DFT results

HfTiO4 [Cm], N substituting for O (next to 1 Hf and 2 Ti), 6.25% N | DFT-PBE | net spin moment of the cell 1 μB | largest spin moment on one atom 0.596 μB
CsScBr3 [Pm-3m] | PET-MAD-S 1.6 (machine-learned potential) | shear modulus (Hill average) 16.32 GPa | Young's modulus (Hill average) 41.46 GPa | elastic constant C11 60.24 GPa | elastic constant C12 14.91 GPa | elastic constant C44 13.07 GPa
MoCoSi, (110)-oriented film, around 8 Å in thickness, indices relative to the ordered structure's axes | AM05 | electron affinity 4.7 eV
matlockite-type SrFBr [P4/nmm], (100) surface, 6.3 Å film | HSE06@PBE | ionization energy 6.3 eV
TlSbPBr [R3m], neutral thallium antisite on the antimony site, supercell of 28 atoms | DFT-PBE | density of states within about 0.4 eV of the Fermi level 0.163 states/eV per atom
ordered Sc0.5In0.5N [C2/m] | PET-OMat-S (machine-learned potential) | volume 12 Å³/atom
rhombohedral GeSe [R3m], sheet, 2 layers | DFT (LDA) | cleavage energy 0.9 J/m2
RhCo(100) surface [C2/m], thickness t = 4.2 Å | DFT-PBEsol | net magnetic moment 1.3 μB/atom
ordered AlAs0.25Sb0.75 [Cm] | TPSS (remark: doubtful: it includes the strain energy of another functional's geometry) | formation energy -0.2 eV/atom
L11 PtCu(10-10) surface, thickness t = 3.9 Å | DFT-PBE | work function 5.3 eV
ordered Sn0.25Si0.75(10-10) surface [P-3m1], 14.0-Å-thick slab passivated with hydrogen | HSE03 (remark: doubtful: the step to a band edge, which was taken from another method's bands, may not hold here) | calculated smallest direct gap 0.670 eV
RuAl [P2_13] | DFT (LDA) | volume 13 Å³/atom; vs expt.: RuAl (Pm-3m): volume = 13.39 Å³/atom (diffraction)
Ta3Ti [Fm-3m], neutral Ti vacancy, 32-atom cell | DFT-PBE | density of states within about 0.4 eV of the Fermi level 1.444 states/eV per atom
epsilon-CoSi, neutral interstitial boron atom, 32-atom cell, Co-rich growth conditions | PET-OMat-S+D3(BJ) (machine-learned potential) | formation energy 3.1 eV
TaNb2N3 [P-6m2] | DFT-PBEsol | density of states within about 0.2 eV of the Fermi level 0.094 states/eV per atom
Li4Ag2PbBi(11-20) surface [R3m], thickness t = 4.7 Å | PBE+D3(BJ) | calculated band gap 0.0 eV
NbMoAl10 [R-3], neutral molybdenum antisite on the aluminum site (next to 9 Al and 3 Nb), supercell of 48 atoms | DFT-r2SCAN | density of states within about 0.4 eV of the Fermi level 0.250 states/eV per atom
RuPdNiSi6 [I4mm], (100) surface, 7.8 Å film | DFT-PBE | mean distance to the nearest neighbour 2.370 Å | distance between the film's outermost nuclei 6.975 Å | shortest distance between two atoms 2.224 Å
PtSi2C2Sn [Imm2] | DFT-PBE (remark: doubtful) | density of states within about 0.2 eV of the Fermi level 0.147 states/eV per atom
hexagonal ZnTiO3(0001) surface, thickness t = 4.6 Å | DFT-r2SCAN | ionization energy 6.3 eV
Ni3Sn4 [C2/m], (110) surface, 11.6 Å film | MACE-MPA-0 (machine-learned potential) | surface energy 1.0 J/m2
Rb2BrI [P4/mmm], (110) surface, 10.6 Å film | HSE06@PBE | electron affinity 1.4 eV
face-centered cubic Rh(311) surface, thickness t = 12.5 Å | DFT-PBEsol | mean distance to the nearest neighbour 2.623 Å | distance between the film's outermost nuclei 11.15 Å | shortest distance between two atoms 2.589 Å
WP2 [C2/m], (100) surface, 14.8 Å film | DFT-PBEsol | mean distance to the nearest neighbour 2.397 Å | distance between the film's outermost nuclei 13.09 Å | shortest distance between two atoms 2.200 Å
MgZn5O6 [P-4m2] | MACE-MPA-0+D3(BJ) (machine-learned potential) | energy of mixing from MgO and ZnO in the Pm-3n structure -2.458 meV/atom
ZnSb2 [Pa-3], (001) surface, 13.1 Å film | DFT (LDA) | surface energy 0.5 J/m2
1T-PtSe2 [P-3m1], P substituting for Se, under -1.5% of biaxial strain in the (0001) plane, 1 in 18 | PBE+D3(BJ) (remark: doubtful: the average over energy may be far from the value at the Fermi level itself, and can even change the other way) | density of states within about 0.4 eV of the Fermi level 0.252 states/eV per atom
BaTeS2(100) surface [P-42_1m], thickness t = 3.6 Å | DFT-PBEsol | surface energy 0.5 J/m2
SnGeSe4 [C2/m] | PBE+D3(BJ) | mean spacing of the layers 5.962 Å
rock salt LuSe(110) surface, thickness t = 5.9 Å | DFT-PBE (remark: doubtful: it includes the strain energy of another functional's geometry) | surface energy 0.7 J/m2
HgZn3S4 [P3m1], Au substituting for Zn (site 5 of 6), 16.7% Au | DFT-r2SCAN (remark: doubtful) | lattice constant c 25.98 Å | mean distance from the doped site to its 4 nearest neighbours 2.429 Å
CdSnSb2 [R3m], bismuth substituting for tin, 1 in every 7 substituted | DFT-r2SCAN (remark: doubtful: it includes the strain energy of another functional's geometry) | substitution energy 0.5 eV